We ran LAK on GaAl<sub>6</sub>PAs<sub>6</sub> (space group Imm2, No. 44) and found that its m<sub>h</sub>* (harmonic average over directions) is 0.293 m0.
When Sn<sub>4</sub>GeSTe<sub>4</sub> (space group R3m, No. 160) (+3% (11-20) biaxial strain) is calculated with PBE (remark: doubtful: the gap is so narrow that the bands may be inverted), the m<sub>h</sub>* (harmonic average over directions) is 0.104 m0.
When WMoSSe<sub>3</sub> (space group P3m1, No. 156) (-0.75% (0001) biaxial strain) is calculated with GFN1-xTB (tight binding), the m<sub>h</sub>* (harmonic average over directions) is 0.751 m0, the E(ε) − E(0) is 1.215 meV atom⁻¹ and the avg. in-plane stress (+ = tension) is -1.414 GPa.
We ran SCAN on Ge<sub>6</sub>SeTe<sub>5</sub> (space group Cm, No. 8) (remark: doubtful) and found that its m<sub>h</sub>* (harmonic average over directions) is 0.144 m0.
When columbite TiO<sub>2</sub> is calculated with mBJ, the m<sub>h</sub>* (harmonic average over directions) is 1.520 m0. As measured, TiO2 (anatase, I41/amd) has a hole mass of 0.8 m_e (298 K).
When KO<sub>3</sub>Cl (space group Pnma, No. 62) is calculated with r²SCAN (remark: doubtful), the m<sub>h</sub>* (harmonic average over directions) is 8.832 m0.
When ordered Mg<sub>0.25</sub>Zn<sub>0.75</sub>O (space group P3m1, No. 156) (-1.5% (0001) biaxial strain) is calculated with r²SCAN, the m<sub>h</sub>* (harmonic average over directions) is 0.901 m0.
When VGaC2 (space group Cm) is calculated with PBEsol, the m<sub>h</sub>* (harmonic average over directions) is 2.418 m0.
When W<sub>2</sub>Mo<sub>2</sub>S<sub>7</sub>Se (space group P3m1, No. 156) (+2% (0001) biaxial strain) is calculated with PBEsol (remark: doubtful: the gap is so narrow that the bands may be inverted), the m<sub>h</sub>* (harmonic average over directions) is 0.733 m0.
When AlTaO4 (space group C2/m) (-2.4% biaxial strain in the (001) plane) is calculated with PBE, the m<sub>h</sub>* (harmonic average over directions) is 2.554 m0, the E(ε) − E(0) is 17.08 meV atom⁻¹ and the avg. in-plane stress (+ = tension) is -9.858 GPa.
We ran PBE on BiNbO4 (space group Cmmm) and found that its m<sub>h</sub>* (harmonic average over directions) is 0.382 m0.
We ran r²SCAN on Li4ZrCO6 (space group C2) (remark: doubtful) and found that its m<sub>h</sub>* (harmonic average over directions) is 2.157 m0.
When Sr<sub>3</sub>MgHF<sub>7</sub> (space group Amm2, No. 38) is calculated with revPBE+D3(BJ), the m<sub>h</sub>* (harmonic average over directions) is 2.784 m0.
When CsNaHI (space group P4mm, No. 99) is calculated with LDA (remark: doubtful), the m<sub>h</sub>* (harmonic average over directions) is 1.942 m0.
We ran vdW-DF2 on double perovskite MgLa<sub>2</sub>TiO<sub>6</sub> (under an applied pressure of 9 GPa) and found that its m<sub>h</sub>* (harmonic average over directions) is 1.191 m0.
We ran PBE on TiSi2O6 (space group C2) (-0.75% biaxial strain in the (001) plane) and found that its m<sub>h</sub>* (harmonic average over directions) is 2.622 m0, its E(ε) − E(0) is 0.558 meV atom⁻¹ and its avg. in-plane stress (+ = tension) is -0.473 GPa.
We ran r²SCAN+rVV10 on ordered Sn<sub>0.25</sub>Si<sub>0.75</sub>O<sub>2</sub> (space group C2, No. 5) (remark: doubtful) and found that its m<sub>h</sub>* (harmonic average over directions) is 4.180 m0.
We ran r²SCAN+D3(BJ) on WMoS<sub>2</sub>Se<sub>2</sub> (space group Cm, No. 8) (+1.5% (100) biaxial strain) and found that its m<sub>h</sub>* (harmonic average over directions) is 0.705 m0, its E(ε) − E(0) is 6.659 meV atom⁻¹ and its avg. in-plane stress (+ = tension) is 3.736 GPa.
When SiO<sub>2</sub> (space group C2/c, No. 15) (under uniaxial strain of -1.5% in the [001] direction) is calculated with revPBE+D3(BJ), the m<sub>h</sub>* (harmonic average over directions) is 2.323 m0.
When double perovskite LiLa<sub>2</sub>RuO<sub>6</sub> (-0.75% (010) biaxial strain) is calculated with vdW-DF2 (remark: doubtful), the m<sub>h</sub>* (harmonic average over directions) is 2.373 m0.
When TiGeSiO<sub>6</sub> (space group P2, No. 3) (-3.6% strain along the [001] axis, no transverse cell relaxation) is calculated with r²SCAN, the m<sub>h</sub>* (harmonic average over directions) is 2.376 m0 and the uniaxial normal stress (compression negative) is -5.018 GPa.
We ran PBE on WS<sub>2</sub> (space group P6<sub>3</sub>/mmc, No. 194) and found that its m<sub>h</sub>* (harmonic average over directions) is 0.621 m0. In the lab, WS2 (single layer, P63/mmc) shows a hole mass of 0.39 m_e (monolayer, film, 300 K, parabolic fit of ARPES bands).
We ran optB88-vdW on Sn<sub>4</sub>S<sub>2</sub>TeSe (space group Pm, No. 6) and found that its m<sub>h</sub>* (harmonic average over directions) is 0.608 m0.
We ran vdW-DF-cx on W3MoS8 (space group Imm2) (+2% uniaxial strain along [100]) and found that its m<sub>h</sub>* (harmonic average over directions) is 0.620 m0.